Crystal	Space group	Case	Method	Remark	Result	expt.
monoclinic Si₅GeN₈	Pm	C substituting for N (site 1 of 8), site fraction 1/16	PBE0@PBE	-	calculated HOMO-LUMO energy gap ΔEHL 2.405 eV; total magnetization of the cell 1 μB; largest local magnetic moment (spin contribution) 0.232 μB	-
α-CdSO4	Pmn21	(100) surface, 13.0 Å film	HSE06@PBE	-	electron affinity χ 4.1 eV	-
tetragonal Al₅CoW₂	P4/mmm	Cd substituting for Al (next to 8 Al and 4 W), site fraction 1/20	MACE-MPA-0 (machine-learned potential)	-	ΔE_sub 1.7 eV	-
AgCuPdSn	Pmn21	(100) surface, 6.8 Å film	MS2	-	WF 4.7 eV	-
α-Ge₃N₄	-	neutral vacant N site (site 2 of 4), supercell of 28 atoms	DFT (PBEsol)	doubtful: the moment doesn't fit the electron count, so bands are partly filled on this k-mesh	total magnetization of the cell 0.547 μB; largest local magnetic moment (spin contribution) 0.044 μB	-
tetragonal NbTaS₈	P422	-	WC	-	calculated band gap 0.0 eV	-
AgAu₅	-	slab model of the (100) surface, t_film ≈ 14 Å, surface ∥ parent {111}_cubic, outermost Au → Zn	DFT (PBE)	doubtful	density of states within about 0.2 eV of the Fermi energy 0.368 states/eV per atom	-
rhombohedral FeTiO₃	R32	-	MACE-MPA-0 (machine-learned potential)	-	shear modulus (VRH average) 29.03 GPa; isotropic Young's modulus in the Voigt–Reuss–Hill (VRH) scheme 82.25 GPa; elastic constant C11 207.8 GPa; elastic constant C12 146.2 GPa; elastic constant C13 134.5 GPa; elastic constant C33 238.2 GPa	-
TiAlAs	Fdd2	(010) surface, 8.9 Å film	DFT (PBE)	-	mean nearest-neighbour distance 2.610 angstrom; height difference between the highest and lowest nuclei in the film 7.124 angstrom; shortest nearest-neighbor distance 2.557 angstrom	-
RuIr	R-3m	(11-20) surface, 6.7 Å film	DFT (PBEsol)	-	WF 4.6 eV	-
(112̄0) trigonal Hg₃SSeTe surface	P3m1	6.7-Å-thick slab	HSE06 hybrid DFT	-	ionization potential 5.8 eV	-
monoclinic HfO2	P21/c	-	DFT (PBE)	-	lattice parameter a 5.141 angstrom; lattice parameter b 5.190 angstrom; c-axis length 5.325 angstrom	a = 5.117, b = 5.175, c = 5.291 Å (on the paper's own axes)
GeSb2Se2Te2	R3m	-	HSE06 hybrid DFT	-	calculated band gap 0.6 eV	-
trigonal ZnMgTe₂	P3m1	neutral vacant Zn site, 36-atom cell, μi = μi(pure element)	DFT (PBEsol)	-	defect formation energy 2.6 eV	-
hexagonal HfB₂	-	N substituting for B, site fraction 1/16	DFT (PBEsol)	-	ΔE_sub 3.5 eV	-
Y₂C₂IBr	-	Cl substituting for Br in a sheet, site fraction 1/4	MACE-MPA-0 (machine-learned potential)	-	ΔE_sub -0.4 eV	-
monoclinic InAlB₆N₈	Cm	-	DFT (PBEsol)	-	me* 0.61 m0	-
rhombohedral CrAl₃Cd₂S₈	R3̄m	-	PET-OMat-S (machine-learned potential)	-	heat of formation -0.9 eV per atom	-
tetragonal PbGeTi₂O₆	I4mm	-	MACE-MPA-0 (machine-learned potential)	-	heat of formation -2.4 eV per atom	-
tetragonal Cu₂As	P4/nmm	-	PET-MAD-S 1.6 (machine-learned potential)	-	atomic volume 14 Å³/atom	volume = 14.21 Å³/atom (diffraction)
B20 PtAl	P213	(110) surface, 6.9 Å film	r2SCAN meta-GGA	-	density of states within about 0.2 eV of the Fermi energy 0.428 states/eV per atom	-
(110) orthorhombic NiPtFe₂ surface	Pmmm	6.4-Å-thick slab	DFT (PBE)	-	surface energy γ 1.9 J/m^2	-
MgV2O6	C2/m	neutral O vacancy (3-fold site), 27-atom cell	DFT (PBEsol)	-	total magnetization of the cell 2 μB; largest local magnetic moment (spin contribution) 1.384 μB	-
CdMg₃I₈	-	isolated sheet	DFT (PBE)	-	mean nearest-neighbour distance 2.961 angstrom; thickness t measured between outermost atomic centres 3.384 angstrom; lattice parameter a 8.478 angstrom; mean interatomic distance between cadmium and its 6 nearest neighbouring atoms 3.019 angstrom; mean interatomic distance between magnesium and its 6 nearest neighbouring atoms 2.957 angstrom	-
orthorhombic AuCoGeSi	Pmn2₁	-	MACE-MPA-0 (machine-learned potential)	without LO-TO splitting	ω_max(Γ) 338 cm^-1	-
(112̄0) rhombohedral In₂PAs surface	R3̄m	5.9-Å-thick slab	DFT (PBE)	-	WF 4.6 eV	-
monoclinic Sb₄Se₃Te₃	Pm	isolated sheet, 2 monolayers	HSE06 hybrid DFT	doubtful	ionization potential 5.4 eV	-
tetragonal Ti₂ZrPb₃O₉	P4mm	neutral vacant O site (site 2 of 6), 30-atom cell, μi = μi(pure element)	DFT (PBEsol)	-	defect formation energy 5.1 eV	-
MnP	-	slab model of the (001) surface, ~9 Å thick	DFT (PBEsol)	-	WF 5.0 eV	-
monoclinic Al₈C₃SiGe₂	Cm	-	DFT-LDA	doubtful: the cell and its end members may not have kept one structure	mixing energy relative to Al₈C₃Si₃ and Al₈C₃Ge₃ in the Cm structure -2.350 meV per atom	-
trigonal SnSi₅C₆	P3m1	neutral vacant Sn site, supercell of 48 atoms	HSE06 hybrid DFT	doubtful: the moment doesn't fit the electron count, so bands are partly filled on this k-mesh	calculated HOMO-LUMO energy gap ΔEHL 0.000 eV; total magnetization of the cell 1.5 μB; largest local magnetic moment (spin contribution) 0.379 μB	-
tetragonal VZr₃N₄	P4/mmm	-	DFT (PBE)	-	density of states within about 0.4 eV of the Fermi energy 0.290 states/eV per atom; largest local magnetic moment (spin contribution) 1.922 μB	-